Computed values

At the DFT (LDA) level, AlPt$_2$ (No. 194) shows a mean atomic volume of 14.4 Å^3/atom. At the MEAM (force field) level, C (carbon) (No. 12) (-0.5% uniaxial strain along [100]) (remark: doubtful: it relaxed to a cell whose proportions differ from the given one's by over 8%) shows a mean atomic volume of 6.0 Å^3/atom. Experimentally, unstrained C (Fd-3m) has a volume of 5.67 Å³/atom (293 K, diffraction). According to DFT (LDA), KNiGaF6 (P312, #149) (parallel spin configuration) has a mean atomic volume of 13.9 Å^3/atom. At the r2SCAN+D3(BJ)-ATM level, Rb$_3$Te$_4$V (No. 217) shows a mean atomic volume of 40.9 Å^3/atom. At the DFT-r2SCAN level, Co$_5$Mo (No. 65) (-3% biaxial strain in the (100) plane) shows a mean atomic volume of 11.1 Å^3/atom. At the HSE12s level, MnNb$_8$ (No. 139) shows a mean atomic volume of 17.1 Å^3/atom. At the B1WC level, CdTe$_3$Zn$_2$ (No. 156) shows a mean atomic volume of 29.7 Å^3/atom. At the DFT-PBEsol level, CoFeZn (No. 194) shows a mean atomic volume of 11.5 Å^3/atom.